Simulation summary

CdSnO3 (Pnma) by HSE06@PBE -> calculated band gap 2.5 eV; vs experimental value: optical gap 3.0 eV (at an unstated temperature)